Calculated properties

When LaCrSn4 (Pmma, no. 51) is calculated with PBE, the largest spin moment on one atom is 2.670 μB.
When KNiF3 (P4/mmm) is calculated with PBEsol, the largest spin moment on one atom is 1.644 μB. In experiments on KNiF3 (perovskite, Pm-3m), the ordered moment is 1.9 μB (for Ni, neutron diffraction).
When O'3-sodium nickelate is calculated with r2SCAN (remark: not the ground state), the largest spin moment on one atom is 0.844 μB. As measured, it has an ordered moment of 1 μB (monoclinic Jahn-Teller distorted layered structure, powder, for Ni, neutron diffraction).
We ran LAK on InTiF4 (P-43m) and found that its largest spin moment on one atom is 0.900 μB.
We ran PBE on Sr2CeWS6 (P4/mmm) (remark: doubtful) and found that its largest spin moment on one atom is 0.000 μB.
When La2Ni7AlGe2 (P2/m, no. 10) is calculated with PBE, the largest spin moment on one atom is 0.000 μB.
We ran HSE06 on Ba2TiRuO6 (Fm-3m, no. 225) (input cell with Fm-3m symmetry) and found that its largest spin moment on one atom is 1.197 μB.
We ran PBEsol on Sb2FeAlO6 (C2/m, no. 12) (remark: doubtful) and found that its largest spin moment on one atom is 2.202 μB.
When NaCuCr2F8 (Immm, no. 71) is calculated with PBEsol, the largest spin moment on one atom is 2.406 μB, the density of states within about 0.4 eV of the Fermi level is 0.251 states/eV per atom and the spin polarisation near the Fermi level is 74.41 %.
We ran rSCAN on cobalt niobate (CoNb2O6) (P42/mnm, no. 136) and found that its largest spin moment on one atom is 2.654 μB.
When Ca2NiWO6 (Fm-3m, no. 225) is calculated with PBE, the largest spin moment on one atom is 1.711 μB. Measurements on Ca2NiWO6 (P21/c) find an ordered moment of 1.94 μB (for Ni, at 10 K, by neutron diffraction, on a powder).
When Cs4NiO3 (P-1, no. 2) is calculated with PBE+U, the largest spin moment on one atom is 1.600 μB.
When Sr2LaFeO6 (R-3, no. 148) is calculated with PW91+U, the largest spin moment on one atom is 2.946 μB.
When a freestanding sheet of CrPCl (+3% in-plane uniaxial strain perpendicular to the shortest lattice vector) is calculated with HSEsol, the largest spin moment on one atom is 2.890 μB.
When V3Mo2B (P4132, no. 213) is calculated with PBE, the largest spin moment on one atom is 0.000 μB.
We ran WC on MgFe2O4 (I41/amd) (-2.4% uniaxial strain along [100], other dimensions held) and found that its largest spin moment on one atom is 3.824 μB. Measurements on MgFe2O4 (spinel, Fd-3m) find an ordered moment of 2.48 μB (for Fe, Fe3+ on octahedral B site, 14 mol% Mg on A sites, neutron diffraction).
When manganese monoxide (MnO) (R-3m, no. 166) is calculated with WC, the largest spin moment on one atom is 4.351 μB. Measurements on it find an ordered moment of 4.7 μB (NaCl type, rhombohedrally distorted, for Mn).
We ran PBE on FeAl2F9 (P-3m1) (-2% biaxial strain in the (0001) plane) and found that its largest spin moment on one atom is 4.186 μB and its mean in-plane stress, positive in tension is -3.293 GPa.
We ran PBE+U on Sr2CrVO6 (Fm-3m, no. 225) and found that its largest spin moment on one atom is 2.800 μB.
We ran PBE+U on MnFe2B2O6 (Pnnm, no. 58) and found that its largest spin moment on one atom is 4.620 μB.
We ran PBE on SrCo4Pb2 (Fmmm, no. 69) and found that its largest spin moment on one atom is 1.520 μB.
We ran PBEsol on MgNi3O4 (R-3m, no. 166) (at 3 GPa) and found that its largest spin moment on one atom is 1.241 μB.
When HfTi2VO8 (Cmmm, no. 65) ((010)-plane biaxial strain: +1.6%) is calculated with PBE, the largest spin moment on one atom is 0.855 μB.
When LiMnF3 (R-3) is calculated with PBE (remark: not the ground state), the largest spin moment on one atom is 4.556 μB and the energy relative to the Pccn structure is 15.07 meV/atom.